Simulation summary

formula	space group	case	method	computed smallest direct gap [eV]	measured
zinc oxide (ZnO)	F-43m, No. 216	(001)-plane biaxial strain: -1.2%	DFT-PBE	0.614	unstrained ZnO (zinc blende, F-43m): band gap = 3.27 eV
lithium fluoride (LiF)	-	at 20 gigapascals	GW (G₀W₀@PBE)	15.66	LiF (Fm-3m) at ambient pressure: band gap = 13.6 eV (direct, at zone centre)
rutile tin dioxide	-	-	PBE0	3.484	band gap = 3.8 eV (rutile, powder, UV-vis-NIR diffuse reflectance)
cubic barium chloride	-	-	revPBE+D3	6.032	-
rock-salt lead selenide	-	-	DFT-PBE	0.249	smallest direct gap = 0.29 eV (rocksalt, 300 K, direct)
spinel magnesium gallate	-	-	HSE06@PBE	5.004	-
cadmium telluride (CdTe)	-	(001)-plane biaxial strain: +1.5%	DFT-PBEsol	0.571	unstrained CdTe (zincblende, F-43m): band gap = 1.43 eV (298 K)
antifluorite Li2S	Fm-3m	-2.4% biaxial strain in the (111) plane	GLLB-SC	7.055	-